[HSE] cubic Ba2BiTaO6, biaxially strained by +1.6% in the (001) plane: computed direct band gap = 3.781 eV [expt.: Ba2BiTaO6 (R-3): band gap 3.2 eV (film, 40 nm, optical absorption)]
[GGA-PBEsol] HfTiSn2O8 (space group I-42m): computed direct band gap = 2.506 eV
[PBE0@PBE] ordered W0.75Mo0.25S3 (space group P4): computed direct band gap = 2.084 eV
[GGA-PBE] Cd2ZnS3 (space group I-4m2), -1.5% biaxial strain in the (001) plane: computed direct band gap = 1.216 eV
[optB88-vdW] Sn3GeSi2N8 (space group Pm), [010] axis strained uniaxially by +1.5%: computed direct band gap = 1.095 eV
[HSE06@PBE] Si2GeN4 (space group P2_1/m): computed direct band gap = 5.384 eV
[GGA-PBEsol] TaVO5 (space group Pmc2_1): computed direct band gap = 1.402 eV
[HSE] cubic SrTiO3 (space group Pm-3m), [110] axis strained uniaxially by +0.8%: computed direct band gap = 3.573 eV [expt.: unstrained SrTiO3 (perovskite, Pm-3m): smallest direct gap 3.75 eV (ellipsometry)]
[HSE06@PBE] LiInO2 (space group P4/nmm), biaxially strained by +0.75% in the (001) plane: computed direct band gap = 2.692 eV
[HSE06@PBE] PbB2GeO6 (space group R-3), biaxially strained by -0.5% in the (0001) plane: computed direct band gap = 5.716 eV
[HSE06@PBE] thortveitite-type In2Ge2O7, at a pressure of 6 GPa: computed direct band gap = 4.088 eV [expt.: In2Ge2O7 (C2/m) at ambient pressure: band gap 4.43 eV]
[HSE06@PBE] SnSiO4 (space group I41md), -1.2% biaxial strain in the (001) plane: computed direct band gap = 4.498 eV
[HSE06@PBE] GaB3N3P (space group P3m1): computed direct band gap = 1.024 eV
[B3LYP] ordered Ge0.75Si0.25 (space group R3m), [0001]–[11-20] shear strain: +2.4%: computed direct band gap = 1.342 eV
[r²SCAN] elpasolite Cs2NaYCl6, at the lattice parameters of Cs2NaLaCl6: computed direct band gap = 5.663 eV
[SCAN] ordered Si0.5Ge0.25Sn0.25 (space group P-4m2), [001] axis strained uniaxially by -3%: computed direct band gap = 0.313 eV
[GGA-PBEsol] In3GaAl2P6 (space group P3m1), [11-20]–[0001] shear strain: +1.12%: computed direct band gap = 0.797 eV
[HSE06+D4] diamond (C): computed direct band gap = 6.960 eV [expt.: smallest direct gap 7.02 eV (diamond, single crystal, 295 K, reflectance)]
[revPBE] Al3P2As (space group P3m1), biaxially strained by -3.6% in the (0001) plane: computed direct band gap = 2.287 eV
[HSE06@PBE] Pb2AlNbO6 (space group Pmm2), +1.5% biaxial strain in the (001) plane, other dimensions held: computed direct band gap = 2.741 eV
[GGA-PBEsol] B2AlN3 (space group Imm2): computed direct band gap = 3.116 eV
[PBE0] SnPb4SSe4 (space group I4mm), [100] axis strained uniaxially by +1%: computed direct band gap = 0.958 eV
[HSE06@PBE] Hf2SnSiO8 (space group I-4m2), biaxially strained by -1.5% in the (110) plane: computed direct band gap = 5.516 eV
[GW (G₀W₀@PBE)] Li2PtH4 (space group I4/mmm): computed direct band gap = 3.525 eV